{"compound": "Zn2SSe", "space_group": "R3m", "system": "neutral Se vacancy, 28-atom cell", "method": "DFT-r2SCAN", "average nearest-neighbor outward relaxation at the defect site [Å]": -0.301, "maximum atomic displacement in the host lattice [Å]": 0.603}
{"compound": "cubic GaNi₂Al", "space_group": "Fm3̄m, No. 225", "system": "neutral missing gallium atom, 32-atom supercell, referenced to the pure elements", "method": "PET-OMat-S (machine-learned potential)", "defect formation energy [eV]": 1.84}
{"compound": "MgCdCl₄", "system": "neutral missing chlorine atom (next to 1 Cd and 2 Mg) in a sheet, 24 atoms per supercell", "method": "HSE03", "theoretical widest DOS gap near the Fermi level E_F [eV]": 3.203, "theoretical energy gap between occupied and unoccupied states [eV]": 1.157, "net spin magnetic moment per cell [μB]": 1, "largest atomic spin magnetic moment [μB]": 0.256}
{"compound": "PdTa2S3Se3", "space_group": "Cm", "method": "PBE+D3(BJ)", "mean interlayer spacing ⟨d⟩ [Å]": 5.880}
{"compound": "cubic Cs₂PtF₆", "space_group": "Fm3̄m, No. 225", "method": "DFT-r2SCAN", "electron effective mass [mₑ]": 2.66}
{"compound": "NbSSe", "space_group": "R3m", "system": "sheet, 1 layer", "method": "MS2", "remark": "doubtful", "WF [eV]": 5.72}
{"compound": "rhombohedral Sb₂Te₃", "space_group": "R3̄m, No. 166", "system": "neutral missing tellurium atom (6-fold site), supercell size: 35 atoms, chemical potential limit: Te-rich", "method": "PBE+D3(BJ)", "defect formation energy [eV]": 1.97}
{"compound": "cubic Fe(1 1 1)", "space_group": "Fm3̄m, No. 225", "system": "13.8 Å slab", "measured": "Fe (Im-3m): mean surface energy = 2.1 J/m² (generally measured just below the melting point)", "method": "PW91", "remark": "doubtful: it includes the strain energy of another functional's geometry", "surface energy σ [J/m2]": 2.72}
{"compound": "CuAu-type NiPt(1 0 1)", "system": "8.7 Å slab", "method": "DFT-r2SCAN", "remark": "doubtful", "WF [eV]": 4.99}
{"compound": "orthorhombic SnGeSi(1 0 0)", "space_group": "Ima2, No. 46", "system": "film thickness: 6.2 Å, termination: H", "method": "DFT-PBEsol", "E_vac − E_VBM [eV]": 4.61}
{"compound": "rhombohedral TiPS₃", "space_group": "R3̄, No. 148", "method": "HSE03", "theoretical VBM–CBM gap [eV]": 0.00}
{"compound": "R8 Ge", "system": "neutral single vacancy (site 1 of 2), 32 atoms per supercell", "method": "DFT-PBE", "density of states N(E) averaged over approximately E_F ± 0.4 eV [states/eV per atom]": 0.249}
{"compound": "trigonal Hg₂SSe", "space_group": "P3m1, No. 156", "system": "antimony atom occupying a sulfur lattice site (site 1 of 2), 1-in-8 replacement", "method": "r²SCAN+rVV10", "remark": "doubtful: it includes the strain energy of another functional's geometry", "ΔE_sub [eV]": 1.49}
{"compound": "GdPt₃", "system": "thin film exposing the (111) face, around 9 angstroms thick, outermost gadolinium swapped out for zirconium", "method": "DFT-PBEsol", "WF [eV]": 5.21}
{"compound": "monoclinic SnPt₂S₃Se₃", "space_group": "Cm, No. 8", "method": "PBE+D3(BJ)", "ΔE_f [eV atom⁻¹]": -0.42}
{"compound": "monoclinic GeSi₂N₄(0 1 0)", "space_group": "P2₁/m, No. 11", "system": "5.9 Å slab", "method": "PBE+D3(BJ)", "theoretical smallest valence-to-conduction band gap at the same k-point [eV]": 1.651}
{"compound": "monoclinic BaTiO₃", "space_group": "Pm, No. 6", "system": "neutral missing oxygen atom (next to 1 Ti), 30 atoms per supercell", "measured": "undoped BaTiO3 (P4mm): band gap = 3.1 eV (powder, diffuse reflectance)", "method": "DFT-PBEsol", "remark": "doubtful: the moment doesn't fit the electron count, so bands are partly filled on this k-mesh", "theoretical widest DOS gap near the Fermi level E_F [eV]": 1.966, "theoretical energy gap between occupied and unoccupied states [eV]": 0.000}
{"compound": "Si3GeO8", "space_group": "C2", "system": "neutral Si vacancy (site 2 of 2), 24-atom cell", "method": "DFT-PBE", "net spin magnetic moment per cell [μB]": 3.999, "largest atomic spin magnetic moment [μB]": 0.753}
{"compound": "orthorhombic ZnAuGe₂(1 0 0)", "space_group": "Pmn2₁, No. 31", "system": "8.0 Å slab", "method": "DFT-PBE", "WF [eV]": 4.55}
{"compound": "low cristobalite (SiO₂)", "system": "(0 0 1) facet, 7.1 Å slab", "measured": "SiO2 (amorphous): mean surface energy = 0.259 J/m² (296 K, surface in air, HF solution calorimetry)", "method": "SevenNet-0 (machine-learned potential)", "surface energy σ [J/m2]": 1.90}
{"compound": "monoclinic Sc₂In₂GaN₅", "space_group": "Cm, No. 8", "system": "neutral missing nitrogen atom (site 2 of 5), 30 atoms per supercell", "method": "DFT-PBE", "net spin magnetic moment per cell [μB]": 0.911, "largest atomic spin magnetic moment [μB]": 0.103}
{"compound": "orthorhombic Nb₂CN(1 0 0)", "space_group": "Imm2, No. 44", "system": "4.5 Å slab", "method": "DFT-r2SCAN", "surface energy σ [J/m2]": 2.92}
{"compound": "PdNb2S6", "space_group": "C2/m", "system": "sheet, 2 layers", "method": "rev-vdW-DF2", "cleavage energy [J/m2]": 0.40}
{"compound": "NiAs-type FeSe(112̄0)", "system": "3.8 Å slab", "measured": "FeSe (P4/nmm): work function = 5.05 eV (on the (001) face, by laser photoemission, on a cleaved crystal)", "method": "DFT-PBE", "WF [eV]": 5.29}